Computed values

Calculations on Pt1 S8 Se2 Sn4 (Cm, No. 8) with OFR2 (remark: doubtful) yield an effective mass of electrons of 0.91 m_0. Calculations on neutral v_Te (site 4 of 4) in Pb8 Se3 Te5 (P-4m2, No. 115) (supercell of 32 atoms) with r2SCAN meta-GGA yield an average outward relaxation of the first-neighbor shell around the defect of -0.135 Å and a largest displacement magnitude among host-lattice atoms of 0.214 Å. Calculations on Hf_Mo in Al5 Mo1 (P6₃22, No. 182) (1/8 substitution) with r²SCAN+SOC yield a density of states within about 0.4 eV of the Fermi energy of 0.221 states/eV per atom. Calculations on Fe_Pd in Al4 Au3 Pd1 Y2 (P-4m2, No. 115) (1/4 substitution) with SOGGA11 yield a density of states within about 0.4 eV of the Fermi energy of 0.506 states/eV per atom, a spin polarization near the Fermi level of -5.59 %, a cell spin magnetic moment of 2.066 μ_B and a max. atomic spin moment ms of 2.011 μ_B. Calculations on neutral Ti_Pt (site 1 of 2) in Pt3 Se8 Ti1 (P-3m1, No. 164) (36-atom supercell, elemental reference states) with HSE06+D3(BJ) (remark: doubtful: it includes the strain energy of another functional's geometry) yield a formation energy E_f of -1.76 eV. Calculations on scheelite LiYF₄ with r²SCAN+SOC yield a volume of 11.9 Å³/atom. When LiYF4 (I41/a) is measured, the volume is 11.93 Å³/atom (diffraction). Calculations on N substituting for C in tetragonal YC2 (I4/mmm) (1 in 16) with HSE06 hybrid DFT yield a density of states within about 0.4 eV of the Fermi energy of 0.203 states/eV per atom. Calculations on a (010)-oriented Ca8 In1 Mg2 surface (Imm2, No. 44) (film thickness 8.8 Å) with HSE06 hybrid DFT (remark: doubtful: it includes the strain energy of another functional's geometry) yield a surface energy γ of 0.50 J/m².